DFT results

InN3Sc2 in I4/mmm; GGA-PBEsol; theoretical maximum gap around the Fermi energy 0.458 eV; theoretical HOMO-LUMO energy gap ΔEHL 0.458 eV
Ge3Si3N8 in C2, neutral Si vacancy (site 1 of 2), 28-atom cell; HSE06 hybrid DFT; theoretical maximum gap around the Fermi energy 1.942 eV; theoretical HOMO-LUMO energy gap ΔEHL 1.579 eV; net μ_spin per cell 4 Bohr magnetons; maximum atom-resolved spin moment 0.570 Bohr magnetons
ordered Ge0.5Si2.5N4 in Pm; HSE06@PBE; theoretical maximum gap around the Fermi energy 5.502 eV; theoretical HOMO-LUMO energy gap ΔEHL 5.502 eV
A-type La2O3, Va_O[0] center (6-fold site), 30-atom cell; GGA-PBE; theoretical maximum gap around the Fermi energy 2.983 eV; theoretical HOMO-LUMO energy gap ΔEHL 0.489 eV [observed: undoped La2O3 (P-3m1): band gap = 5.5 eV (optical edge)]
TiSi3O8 in Cmmm, neutral O vacancy (site 1 of 3), 24-atom cell; HSE06 hybrid DFT (remark: doubtful); theoretical maximum gap around the Fermi energy 2.021 eV
ordered AlP0.75As0.25 in P-4m2, under +1.5% of biaxial strain in the (001) plane; BLYP; theoretical maximum gap around the Fermi energy 1.688 eV; theoretical HOMO-LUMO energy gap ΔEHL 1.688 eV
CuRb5Se3 in P31m, Sb_Se center, 1 in 9; HSE06 hybrid DFT; theoretical maximum gap around the Fermi energy 0.970 eV; theoretical HOMO-LUMO energy gap ΔEHL 0.970 eV; net μ_spin per cell 1 Bohr magnetons; maximum atom-resolved spin moment 0.274 Bohr magnetons
InGa3Se4 in P3m1, Bi substituting for Se (site 3 of 4), 1 in 16; HSE06 hybrid DFT; theoretical maximum gap around the Fermi energy 0.831 eV; theoretical HOMO-LUMO energy gap ΔEHL 0.000 eV
Cd3CoS4 in Amm2; GGA-PBE; theoretical maximum gap around the Fermi energy 0.326 eV; theoretical HOMO-LUMO energy gap ΔEHL 0.326 eV
CdZnSe2 in P-4m2, neutral Zn-on-Cd antisite, 32-atom cell; HSE06@PBE; theoretical maximum gap around the Fermi energy 1.746 eV; theoretical HOMO-LUMO energy gap ΔEHL 1.746 eV [observed: undoped CdZnSe2 (alloy, F-43m): band gap = 2.1 eV (experimental value quoted from Adachi's 2009 compilation)]
BGaP2 in P3m1, P_Ga[0] center, 36-atom cell; HSE06@PBE (remark: doubtful); theoretical maximum gap around the Fermi energy 0.540 eV
S2W in P63/mmc, H_i[0] center, 24-atom cell; LAK; theoretical maximum gap around the Fermi energy 0.656 eV; theoretical HOMO-LUMO energy gap ΔEHL 0.000 eV [observed: undoped S2W (P63/mmc): band gap = 1.4 eV (bulk, indirect)]
Si in P-1, Li_i[0] center, 32-atom cell; RPBE; theoretical maximum gap around the Fermi energy 0.268 eV; theoretical HOMO-LUMO energy gap ΔEHL 0.000 eV [observed: undoped Si (diamond structure, Fd-3m): band gap = 1.12 eV]
AlGa4InP6 in P3m1, Va_Ga[0] center (site 2 of 4), 36-atom cell; HSE06 hybrid DFT (remark: doubtful: the moment doesn't fit the electron count, so bands are partly filled on this k-mesh); theoretical maximum gap around the Fermi energy 1.117 eV; theoretical HOMO-LUMO energy gap ΔEHL 0.000 eV; net μ_spin per cell 2 Bohr magnetons; maximum atom-resolved spin moment 0.321 Bohr magnetons
ordered GeS0.25Se0.25Te0.5 in Pm, Va_Te[0] center (site 1 of 2), 32-atom cell; PW91; theoretical maximum gap around the Fermi energy 0.410 eV; theoretical HOMO-LUMO energy gap ΔEHL 0.410 eV
Al2MgO4 spinel, Va_O[0] center, 28-atom cell; GGA-PBE; theoretical maximum gap around the Fermi energy 2.581 eV; theoretical HOMO-LUMO energy gap ΔEHL 2.581 eV
BaO8P2Sn in C2/m, Va_O[0] center (site 2 of 3), 36-atom cell; GGA-PBE; theoretical maximum gap around the Fermi energy 3.162 eV; theoretical HOMO-LUMO energy gap ΔEHL 3.162 eV [observed: undoped BaO8P2Sn (C2/m): optical gap = 3.65 eV (UV absorption edge, UV-Vis absorption)]
HfMgO7Si2 in C2; HSE06 hybrid DFT; theoretical maximum gap around the Fermi energy 6.585 eV; theoretical HOMO-LUMO energy gap ΔEHL 6.585 eV
LiBaGaF6 in P312, neutral H interstitial, 27-atom cell; GGA-PBEsol; theoretical maximum gap around the Fermi energy 2.995 eV; theoretical HOMO-LUMO energy gap ΔEHL 2.995 eV
GaAs in Cmc21, Sn substituting for Ga, under +1% of biaxial strain in the (10-10) plane, 1 in 16; r2SCAN meta-GGA; theoretical maximum gap around the Fermi energy 0.727 eV; theoretical HOMO-LUMO energy gap ΔEHL 0.000 eV [observed: undoped GaAs (zincblende, F-43m): band gap = 1.43 eV]
Cl8Li6Zn in Fm-3m; HSE06@PBE; theoretical maximum gap around the Fermi energy 5.890 eV; theoretical HOMO-LUMO energy gap ΔEHL 5.890 eV
GeN4O2Si2Ti in P1; rSCAN; theoretical maximum gap around the Fermi energy 2.975 eV; theoretical HOMO-LUMO energy gap ΔEHL 2.975 eV
CdZn3SeSTe2 in Cm; GGA-PBE; theoretical maximum gap around the Fermi energy 0.662 eV; theoretical HOMO-LUMO energy gap ΔEHL 0.662 eV
CdTe3Zn2 in P63mc, Al_Zn center (site 1 of 2), 1 in 12; PBE+D3(BJ); theoretical maximum gap around the Fermi energy 0.818 eV; theoretical HOMO-LUMO energy gap ΔEHL 0.000 eV